1. InSbS$_4$ (No. 10): r²SCAN+rVV10 a-axis length 5.900 Å, unit cell dimension b 3.666 Å, c lattice constant 6.382 Å, ρ$_{calc}$ 4.389 g cm⁻³, average nearest-neighbor distance 2.539 Å, β (conventional cell) 90.21 deg
2. AgAlGeSe$_4$ (No. 82), chlorine-on-selenium substitution, 1 in 20: HSE06 a-axis length 5.893 Å, c lattice constant 10.52 Å, mean distance between the dopant and its 3 nearest neighbours 2.686 Å, per-atom volume change ΔV/V$_0$ 1.522 %
3. CaTlTeI, sulfur-on-iodine substitution in a sheet, 1 in 9: r2SCAN a-axis length 4.527 Å, thickness between the outermost atoms 5.540 Å, mean distance between the dopant and its 3 nearest neighbours 2.719 Å, per-atom area change ΔA/A$_0$ -0.072 %
4. Rh$_9$Co$_2$Zn (No. 123): r2SCAN a-axis length 3.765 Å, c lattice constant 11.32 Å
5. TiAl$_3$ (No. 139), zirconium-on-titanium substitution (site 1 of 2), 12.5% Zr: r2SCAN a-axis length 3.866 Å, c lattice constant 33.81 Å, mean distance between the dopant and its 12 nearest neighbours 2.841 Å, per-atom volume change ΔV/V$_0$ 1.459 %
6. In$_2$Al$_4$N$_3$P$_3$ (No. 8): r2SCAN a-axis length 18.59 Å, unit cell dimension b 3.521 Å, c lattice constant 6.072 Å, β (conventional cell) 90.21 deg
7. Ni2SmSi2 (I4/mmm): PBEsol a-axis length 3.966 Å, c lattice constant 9.600 Å, ρ$_{calc}$ 7.125 g cm⁻³, average nearest-neighbor distance 2.448 Å, shortest interatomic distance 2.293 Å; vs measured: a = 3.997, c = 9.577 Å (diffraction)
8. τ-MnAl (No. 123), gold-on-manganese substitution, 1 in 16: r2SCAN a-axis length 2.722 Å, mean distance between the dopant and its 12 nearest neighbours 2.727 Å, per-atom volume change ΔV/V$_0$ 1.665 %
9. Li$_2$SnO$_3$ (No. 36): PBEsol a-axis length 10.04 Å, unit cell dimension b 5.599 Å, c lattice constant 5.089 Å, ρ$_{calc}$ 4.191 g cm⁻³, average nearest-neighbor distance 1.942 Å, shortest interatomic distance 1.924 Å; vs measured: Li2SnO3 (β, C2/c): density 4.98 g/cm³ (single crystal, X-ray density, X-ray diffraction)
10. MgAu$_2$F$_8$ (No. 14), gallium-on-magnesium substitution, 1 in 4: r2SCAN a-axis length 5.492 Å, unit cell dimension b 5.518 Å, c lattice constant 10.69 Å, mean distance between the dopant and its 6 nearest neighbours 1.903 Å, per-atom volume change ΔV/V$_0$ -0.261 %
11. LaPd2Al3 (P6/mmm): r2SCAN a-axis length 5.501 Å, c lattice constant 4.249 Å; vs measured: a = 5.508, c = 4.227 Å (diffraction)
12. Y$_3$Sc$_4$InN$_8$ (No. 115), selenium-on-nitrogen substitution (site 2 of 4), 1 in 16: r2SCAN a-axis length 4.764 Å, c lattice constant 9.429 Å, mean distance between the dopant and its 6 nearest neighbours 2.546 Å, per-atom volume change ΔV/V$_0$ 4.277 %
13. Zr2Pt2AlBi (Fdd2, No. 43), silver substitutional on platinum, 1-in-8 replacement: r2SCAN a-axis length 9.023 Å, unit cell dimension b 9.028 Å, c lattice constant 12.73 Å, mean distance between the dopant and its 8 nearest neighbours 2.798 Å, per-atom volume change ΔV/V$_0$ 0.749 %
14. Y3Cu7Zn2 (C2/m): r2SCAN a-axis length 8.975 Å, unit cell dimension b 5.176 Å, c lattice constant 8.780 Å
15. Ni (Fm-3m), Ta substituting for Ni, 1 in 27: PBEsol a-axis length 3.489 Å, mean distance between the dopant and its 12 nearest neighbours 2.491 Å, per-atom volume change ΔV/V$_0$ 2.278 %
16. CaYS$_2$ (No. 194), zirconium-on-calcium substitution, 1 in 8: r2SCAN a-axis length 3.892 Å, c lattice constant 13.24 Å, mean distance between the dopant and its 6 nearest neighbours 2.758 Å, per-atom volume change ΔV/V$_0$ -1.672 %
17. V$_2$MoCo (No. 225): r2SCAN a-axis length 5.940 Å
18. Ni$_3$Sn (No. 194): r2SCAN a-axis length 5.246 Å, c lattice constant 4.207 Å; vs measured: a = 5.3 Å (LT, Mg3Cd type, XRD)
19. Sr$_2$Ag$_3$InBi$_4$ (No. 21), palladium-on-silver substitution (4-fold site), 1 in 9: PBEsol a-axis length 6.920 Å, unit cell dimension b 6.885 Å, c lattice constant 11.97 Å, mean distance between the dopant and its 4 nearest neighbours 2.916 Å, per-atom volume change ΔV/V$_0$ -1.434 %
20. BaNiGe (No. 62), antimony-on-germanium substitution, 1 in 8: r2SCAN a-axis length 6.036 Å, unit cell dimension b 4.197 Å, c lattice constant 12.13 Å, mean distance between the dopant and its 3 nearest neighbours 2.496 Å, per-atom volume change ΔV/V$_0$ 1.483 %
21. Cu$_2$FeGe$_3$ (No. 65): r2SCAN a-axis length 4.902 Å, unit cell dimension b 9.129 Å, c lattice constant 4.040 Å, ρ$_{calc}$ 7.364 g cm⁻³, average nearest-neighbor distance 2.448 Å, mean bond length at the Cu site for 10-fold coordination 2.538 Å
22. Nb4Cr4CN3 (Amm2), S substituting for N (site 2 of 2), 1 in 6: r2SCAN a-axis length 3.066 Å, unit cell dimension b 6.146 Å, c lattice constant 14.91 Å, mean distance between the dopant and its 6 nearest neighbours 2.351 Å, per-atom volume change ΔV/V$_0$ 4.473 %
23. Ti$_2$GaC (No. 160): r2SCAN a-axis length 3.059 Å, c lattice constant 20.20 Å, ρ$_{calc}$ 5.402 g cm⁻³, average nearest-neighbor distance 2.284 Å, shortest interatomic distance 2.091 Å
24. ZnAu$_2$F$_8$ (No. 14), magnesium-on-zinc substitution, 1 in 4: r2SCAN a-axis length 5.511 Å, unit cell dimension b 5.516 Å, c lattice constant 10.76 Å, mean distance between the dopant and its 6 nearest neighbours 2.000 Å, per-atom volume change ΔV/V$_0$ -0.102 %